Calculated properties

## Zn2Pd2La in I4/mmm, tetragonal
PBEsol results
remark: without LO-TO splitting
ω_max(Γ): 191 cm-1

## ScBi2Te4 in R-3m
rVV10 results
remark: without LO-TO splitting
ω_max(Γ): 216 cm-1

## Ag2NiAl3 in P3m1
EAM (force field) results
remark: doubtful: it relaxed to a cell whose proportions differ from the given one's by over 8%; without LO-TO splitting
ω_max(Γ): 278 cm-1

## δ-VPO5, uniaxial strain ε = -1% along [001]
r2SCAN results
remark: without LO-TO splitting
ω_max(Γ): 1212 cm-1

## SnCd6Ag in P4/mmm, tetragonal
PET-MAD-S 1.6 (machine-learned potential) results
remark: without LO-TO splitting
ω_max(Γ): 128 cm-1

## ZrAg2Se3 in Cmc21, orthorhombic
MACE-MPA-0 (machine-learned potential) results
remark: without LO-TO splitting
ω_max(Γ): 254 cm-1

## TaTlO4 in P2/c, monoclinic
PBEsol results
remark: without LO-TO splitting
ω_max(Γ): 769 cm-1

## SnPbCu2SeTe3 in Ama2, orthorhombic
PET-OMat-S (machine-learned potential) results
remark: without LO-TO splitting
ω_max(Γ): 193 cm-1

## A15-type V3Ge
PBEsol results
remark: without LO-TO splitting
ω_max(Γ): 279 cm-1

## MgBa2SeO6 in Fm-3m, cubic
MACE-MPA-0 (machine-learned potential) results
remark: without LO-TO splitting
ω_max(Γ): 613 cm-1

## C17H15NS4 in P1
rVV10 results
remark: doubtful: the cell isn't fully relaxed; without LO-TO splitting
ω_max(Γ): 3131 cm-1

## SnU in I41/amd, tetragonal
MACE-MPA-0 (machine-learned potential) results
remark: without LO-TO splitting
ω_max(Γ): 147 cm-1

## C7H4I2O in P21, monoclinic
rVV10 results
remark: without LO-TO splitting
ω_max(Γ): 3119 cm-1

## TaBiPb2O6 in C2/m, monoclinic
MACE-MPA-0+D3(BJ) (machine-learned potential) results
remark: without LO-TO splitting
ω_max(Γ): 715 cm-1

## VTlBa2O6 in R-3, rhombohedral
HSE06 results
remark: doubtful; without LO-TO splitting
ω_max(Γ): 774 cm-1

## Pd6NiAg in P4/mmm
EAM (force field) results
remark: without LO-TO splitting
ω_max(Γ): 218 cm-1

## Ga2MnMgCa in P4/mmm, tetragonal
PET-OMat-S (machine-learned potential) results
remark: without LO-TO splitting
ω_max(Γ): 429 cm-1

## ZnScAlTe4 in I-4
PET-OMAD-S (machine-learned potential) results
remark: without LO-TO splitting
ω_max(Γ): 305 cm-1

## S in P3221, trigonal
PBEsol results
remark: without LO-TO splitting
ω_max(Γ): 473 cm-1
experiment: S (Fddd): highest zone-centre phonon 476.8 cm⁻¹ (vibrational spectroscopy below 20 K)

## Na2TlPS4 in I-42m
SevenNet-l3i5 (machine-learned potential) results
remark: without LO-TO splitting
ω_max(Γ): 500 cm-1

## Ta2HfSiC4 in P3m1, trigonal
PET-OMAD-S (machine-learned potential) results
remark: without LO-TO splitting
ω_max(Γ): 818 cm-1

## C10Br8 in P21/c, monoclinic
PET-MAD-S 1.6+D3(BJ) (machine-learned potential) results
remark: without LO-TO splitting
ω_max(Γ): 1511 cm-1

## NiUSb2 in P4/nmm, tetragonal
r2SCAN results
remark: not the ground state; doubtful; without LO-TO splitting
ω_max(Γ): 198 cm-1

## Bi2Ca2S7 in Imma, orthorhombic
MACE-MPA-0 (machine-learned potential) results
remark: without LO-TO splitting
ω_max(Γ): 342 cm-1

## NiLiNaRbO2 in I-4m2, tetragonal
r2SCAN results
remark: without LO-TO splitting
ω_max(Γ): 645 cm-1

## BeSnPb2Te4 in C2/m, monoclinic
SevenNet-l3i5 (machine-learned potential) results
remark: without LO-TO splitting
ω_max(Γ): 477 cm-1

## In6N4PAs in P3m1
PBEsol results
remark: without LO-TO splitting
ω_max(Γ): 529 cm-1

## GaScCl6 in C2, monoclinic
PET-MAD-S 1.6+D3(BJ) (machine-learned potential) results
remark: without LO-TO splitting
ω_max(Γ): 340 cm-1

## Ni3Co6NbTi2 in R3m, rhombohedral
SevenNet-l3i5 (machine-learned potential) results
remark: without LO-TO splitting
ω_max(Γ): 270 cm-1

## Ni4Ir2MoW in Amm2, orthorhombic
PET-OMat-S (machine-learned potential) results
remark: without LO-TO splitting
ω_max(Γ): 242 cm-1

## HgZnRu2Cr in Pmmn, orthorhombic
PBEsol results
remark: without LO-TO splitting
ω_max(Γ): 314 cm-1

## RhCo2Fe in Pmm2, orthorhombic
PBEsol results
remark: not the ground state; without LO-TO splitting
ω_max(Γ): 251 cm-1